wurtzite GaAs [#186] / AM05 / volume 23.3 Å^3/atom [experimental value: GaAs (F-43m): volume = 22.59 Å³/atom (diffraction)]
HfGeSi2O8 [Imm2], at 10 GPa / PBEsol / longest Hf–neighbour distance in the first coordination sphere 2.028 Å / relative volume change -3.708 %
trigonal TiTaC [#156] / SevenNet-l3i5 (machine-learned potential) / volume 13.7 Å^3/atom
Ga4PAs3 [I-42m] / PBE / unit-cell parameter a 5.688 Å / c-axis length 11.37 Å / density 4.826 g/cm3 / mean nearest-neighbour distance 2.433 Å
fcc Cu / r2SCAN / volume 11.5 Å^3/atom [experimental value: volume = 11.58 Å³/atom (diffraction)]
trigonal Se [P3121] / PBE (remark: doubtful) / volume 29.0 Å^3/atom [experimental value: volume = 27.26 Å³/atom (diffraction)]
rhombohedral MnSbO3 [#160], -2% biaxial strain parallel to (0001) / PBEsol / unit-cell parameter a 5.434 Å / c-axis length 7.148 Å / density 6.124 g/cm3 / mean nearest-neighbour distance 1.956 Å / shortest center-to-vertex distance in the Sb coordination polyhedron 2.080 Å / longest Sb–neighbour distance in the first coordination sphere 2.080 Å
trigonal InGa3N3Sb [#156] / r2SCAN / mean density of states in a window of roughly ±0.2 eV centred on EF 0.120 states/eV per atom
Hf3NbN4 [C2/m], +1.2% biaxial strain in the (010) plane / PBEsol / longest N–neighbour distance in the first coordination sphere 2.319 Å / εzz (z normal to the (010) plane) -0.795 %
monoclinic NiCu2Al [#10], -1% biaxial strain parallel to (001) / PET-OMat-S (machine-learned potential) / volume 11.9 Å^3/atom
AgBiS2 [I41/amd] / PBEsol / energy relative to the R-3m phase 40.26 meV/atom
hexagonal MnTe [#194] / PBEsol / formation energy per atom -0.03 eV atom⁻¹ [experimental value: formation enthalpy = -109 kJ/mol (at 298 K, from electromotive forces at 300–450 K)]
alpha-Ga2O3 [#167], -2% biaxial strain parallel to (0001) / HSE06@PBE / theoretical direct band gap 4.872 eV [experimental value: unstrained Ga2O3 (α (corundum), R-3c): smallest direct gap = 5.3 eV]
MnHfPTe2, sheet / RPBE / mean density of states in a window of roughly ±0.2 eV centred on EF 0.404 states/eV per atom / largest atomic spin magnetic moment 3.398 μB
hexagonal MnN [#194] / PBE (remark: not the ground state) / volume 8.4 Å^3/atom
fluorite-type CoSi2 [Fm-3m], -2% uniaxial strain along [111] / PBEsol / volume 12.4 Å^3/atom [experimental value: unstrained CoSi2 (Fm-3m): volume = 12.87 Å³/atom (diffraction)]